Computed values

* Co$_2$CrFe$_3$O$_8$ (space group R-3m), -0.75% biaxial strain in the (0001) plane: DFT (PBE) mean atomic volume 10.3 Å³/atom
* AlN$_2$Y (space group R-3m): DFT (PBEsol) ε$_s$ 34.2
* aluminum nitride: DFT-LDA mean atomic volume 10.3 Å³/atom; vs observed: volume = 10.43 Å³/atom (diffraction)
* silica (space group Fddd), +1% biaxial strain in the (001) plane: BKS (force field) E$_{strained}$ − E$_{unstrained}$ 1.197 meV/atom, mean in-plane stress σ$_∥$ (positive = tensile) 1.396 GPa
* BiISb (space group Cm): PET-OMAD-S+D3(BJ) (machine-learned potential) (remark: doubtful: the cell is unstable against strain in DFT) bulk modulus 34 GPa
* SSeSnZn (space group Amm2), at 6 GPa: r2SCAN meta-GGA mean atomic volume 20.3 Å³/atom
* rock-salt NaCl (space group Fm-3m): revPBE (remark: without LO-TO splitting) highest optical phonon frequency at Γ 131 cm^-1; vs observed: NaCl (Fm-3m): highest zone-centre phonon = 164 cm⁻¹ (film, far-infrared transmission)
* Mo (space group Im-3m): SevenNet-l3i5 (machine-learned potential) mean atomic volume 15.9 Å³/atom; vs observed: volume = 15.57 Å³/atom (diffraction)